Computed values

Formula, Space group, Case, Method, Result, lab value
L12 Fe3Ga, "Pm-3m, no. 221", -, DFT-HSE06, density of states within about 0.4 eV of the Fermi level 0.537 states/eV per atom; spin polarisation near the Fermi level -54.00 %; largest spin moment on one atom 2.987 μB, Fe3Ga (Fm-3m): ordered moment 2.5 μB (for Fe)
La2AgSi3, "Fmmm, no. 69", "substitutional Y impurity at the La site (Y_{La}) (next to 4 Ag and 8 Si), sublattice concentration 1/8", BEEF-vdW, density of states within about 0.4 eV of the Fermi level 0.421 states/eV per atom, -
WMo4Ge10, Fmmm, "Si substituting for Ge (next to 5 Ge, 2 Mo and 3 W), 1 in 30", DFT-PBEsol, density of states within about 0.4 eV of the Fermi level 0.257 states/eV per atom, -
Mg5Ag2Zn, "Pbam, no. 55", "substitutional Cd impurity at the Zn site (Cd_{Zn}), sublattice concentration 1/4", DFT-HSE06, density of states within about 0.4 eV of the Fermi level 0.258 states/eV per atom, -